When L12 Pt$_{3}$Sc is calculated with PET-MAD-S 1.6 (machine-learned potential), the volume is 15.8 Å³/atom. Experimentally, Pt3Sc (Pm-3m) has a volume of 15.50 Å³/atom (diffraction). We ran r2SCAN meta-GGA on cubic OsRe$_{3}$ (space group Pm$\bar{3}$n) and found that its volume is 14.7 Å³/atom. When tetragonal Hg$_{3}$STe$_{2}$ (space group I$\bar{4}$m2) is calculated with DFT (PBEsol), the volume is 31.4 Å³/atom. When β-cristobalite SiO$_{2}$ (space group I$\bar{4}$2d) is calculated with BKS (force field) (remark: doubtful), the volume is 16.9 Å³/atom. In the lab, SiO2 (P3221) shows a volume of 12.56 Å³/atom (diffraction). We ran PET-OMat-S (machine-learned potential) on HfNiSi (space group F-43m) (at 8 GPa) and found that its volume is 15.3 Å³/atom. When tetragonal Zr$_{3}$TiN$_{4}$ (space group P4/mmm) is calculated with DFT (PBE), the volume is 11.6 Å³/atom. We ran PET-OMAD-S (machine-learned potential) on Al (space group Fm-3m) (at 6 GPa) and found that its volume is 15.2 Å³/atom. As measured, Al (Fm-3m) at ambient pressure has a volume of 16.60 Å³/atom (diffraction). When InAgCs$_{2}$Cl$_{6}$ double perovskite is calculated with DFT (PBEsol), the volume is 28.0 Å³/atom. Experimentally, InAgCs2Cl6 (Fm-3m) has a volume of 28.68 Å³/atom (213 K, diffraction). When CdCl2-type CdBr$_{2}$ (+4.5% uniaxial strain along [11-20]) is calculated with r2SCAN+D3(BJ), the volume is 29.4 Å³/atom. When tetragonal CuNa$_{2}$KO$_{2}$ (space group I4mm) is calculated with DFT-LDA, the volume is 15.9 Å³/atom. When trigonal SiGe (space group P$\bar{3}$m1) is calculated with DFT-LDA, the volume is 20.8 Å³/atom. When tetragonal HfF$_{2}$ (space group I4/mmm) is calculated with r2SCAN meta-GGA, the volume is 12.1 Å³/atom.